1. CsCl-type LuHg (space group Pm-3m): GGA-PBEsol a-axis lattice constant 3.590 Å [experiment: a = 3.607 Å (diffraction)]
2. an isolated pair of neutral Se and Ru atoms, lowest electronic state found, classical scattering by the repulsive part of the potential, by centre-of-mass energy: scalar-relativistic LDA (remark: not checked against measurements) transport cross section at 100 eV 4.37 Å², transport cross section at 300 eV 2.86 Å², transport cross section at 1000 eV 1.56 Å², transport cross section at 3000 eV 0.827 Å²
3. the reaction Al(N(CH3)2)3Cl* → Al(N(CH3)2)3* + Cl* on Al-terminated Al3Ta(110): rev-vdW-DF2 (remark: this method puts whole depositions too far uphill) ΔE of reaction with adsorbates at infinite separation -0.28 eV
4. amorphous In-Ga-Zn-O (In:Ga:Zn = 1:2:1), O atom (bonded to 1 In and 2 Ga at 1.85 to 2.13 Å), defect-free, quenched sample 3: r²SCAN (remark: such values missed their lab check; a learned potential made the glass) ¹⁷O C_Q 4.38 MHz, EFG asymmetry parameter η 0.85
5. amorphous In-Ga-Zn oxide (In:Ga:Zn = 4:1:1), In atom (neighbours O at 2.11, 2.13, 2.15, 2.18 and 2.19 Å; nearest metal In at 3.01 Å; 2.7 Å from the defect) at an O vacancy (charge +1; the missing O was bonded to 3 In; nearest metals In at 1.8 Å, In at 2.3 Å, In at 2.7 Å, In at 3.8 Å and In at 3.9 Å): r²SCAN (remark: a learned potential made the glass; it may ionize in a larger cell; this form is never the stable one in HSE06) Ns↑ − Ns↓ in the atom's PAW sphere 0.007 electrons, on-site p spin magnetisation within the PAW radius 0.005 electrons, local d spin magnetization in the PAW sphere 0.002 electrons
6. amorphous ternary oxide containing indium and zinc in a mole ratio of 2 to 1, In atom (bonded to 6 O at 2.07 to 2.52 Å), defect-free, quenched sample 2: LAK on r2SCAN geometries (remark: such values missed their lab check, which had only other elements; a learned potential made the glass) ¹¹⁵In quadrupole coupling C_Q (eQV_zz/h) -275 MHz
7. pristine Ru(0001) compared to a-SiO2 with a surface OH density of 4.1 per nm², initial uptake of bis(cyclopentadienyl)ruthenium after the inhibitor bis(dimethylamino)dimethylsilane (100 Pa; a layer with a one-molecule gap in each cell wherever it stays), precursor at 10 Pa: transition-state theory on optB88-vdW//r2SCAN+rVV10 (no better than guessing on published processes) (remark: r2SCAN+rVV10 missed its lab check on sticking probabilities; first steps on ideal surfaces, not a film's selectivity; one patch of a glass that a learned potential made; the slab has a lower form; this approach missed its lab check on selectivity; uptake on Ru(0001) is rough; uptake on SiO2 may be too high) log10 of the ratio of the uptake rate on Ru(0001) to that on SiO2 at 150 °C 20.7, log10 of the ratio of the uptake rate on Ru(0001) to that on SiO2 at 250 °C 17.6, log10 of the ratio of the uptake rate on Ru(0001) to that on SiO2 at 350 °C 15.4
8. Pca2₁ ZrO2 with 6.25% Ge on the cation sites, (111) film at 0% biaxial strain, one quasi-random Zr30Ge2O64 cell, uniform polarization reversal through the tetragonal structure: r²SCAN (remark: not checked against measurements) barrier height for polarization switching 17.6 meV per formula unit, energy difference between the reversed and initial states at fixed dopant positions 10.0 meV per formula unit, c-axis spontaneous polarization, half the polarization change on switching 40.6 μC cm⁻²